Calculated properties

[r2SCAN] AlB2-type tantalum diboride (space group P6/mmm): volumetric mass density = 12.30 g/cm³, cohesion energy = 7.46 eV per atom, density of states at the Fermi level = 0.315 per eV per atom [lab value: density = 12.54 g/cm³ (hexagonal, theoretical density from lattice), cohesive energy = 502.9 kcal/mol (derived from formation enthalpy at 298 K)]
[r2SCAN] WC-type tantalum carbide (space group P-6m2): V/N = 11.6 Å^3/atom [lab value: TaC (Fm-3m): volume = 11.04 Å³/atom (diffraction)]
[r2SCAN+U] CrPO4 (space group I41md): volumetric mass density = 4.63 g/cm³, energy above the lowest-energy combination of other phases = 314 meV/atom
[r2SCAN+U] VReF6 (space group R-3): formation enthalpy = -2.61 eV per atom
[r2SCAN+U+rVV10] NiFeO2 (space group C2/m): maximum magnetic moment on an individual atom = 3.37 μ_B, saturation magnetisation μ_0M_s = 0.00 T, energetic preference for ferromagnetism over the lowest-lying alternative ordering = -92 meV per magnetic atom
[r2SCAN+rVV10] PbCl2 (space group Fm-3m): V/N = 28.1 Å^3/atom [lab value: PbCl2 (Pnma): volume = 25.91 Å³/atom (diffraction)]
[PBE] CsRbAu2 (space group Fm-3m): V/N = 39.5 Å^3/atom
[PET-OMat, harmonic (on a structure that the potential relaxed and DFT didn't)] Sr3Cu2Fe2O5S2 (space group I4/mmm): wavenumber of the lowest-lying q = 0 optical phonon computed with an ML potential (negative for an unstable mode) = 56 cm^-1, ω_max(Γ) (MLIP, no LO-TO splitting) = 692 cm^-1, phonon ω_min over cell-doubling q (ML potential, < 0 if imaginary) = 33 cm^-1, imaginary soft-mode frequency from an ML potential (most negative value, 0 if none) = 0 cm^-1, upper limit of the phonon spectrum predicted by an ML potential = 712 cm^-1, MLIP-predicted mean phonon wavenumber = 228 cm^-1
[r2SCAN+rVV10] RbK3Br4 (space group Pm-3m): volumetric mass density = 2.98 g/cm³, energy above the lowest-energy combination of other phases = 8 meV/atom, cohesion energy = 3.16 eV per atom
[r2SCAN] cobalt oxyhydroxide (CoO(OH)) (space group P212121): volumetric mass density = 5.62 g/cm³, energy above the lowest-energy combination of other phases = 15 meV/atom, cohesion energy = 4.42 eV per atom [lab value: CoO(OH) (NaHF2 type, R-3m): density = 4.92 g/cm³ (X-ray density, X-ray powder diffraction)]
[HSE06] SrAl2Te4 (space group I422): V/N = 33.5 Å^3/atom
[r2SCAN] BaLaHg4 (space group P6/mmm): total magnetic moment per atom = 0.00 Bohr magnetons per atom
[r2SCAN+rVV10] Rb2PtBr6 (space group P63mc): V/N = 30.8 Å^3/atom
[PBE] lead fluoroberyllate (PbBeF4) (space group P3221): volumetric mass density = 4.67 g/cm³, energy above the lowest-energy combination of other phases = -15 meV/atom, cohesion energy = 4.71 eV per atom
[r2SCAN+U] TbFe3(BO3)4 (space group R32) (remark: 4f moments left out): total magnetic moment per atom = 0.00 Bohr magnetons per atom
[r2SCAN+rVV10] CsBaCl3 (space group P4/nmm): theoretical band gap E_g = 5.63 eV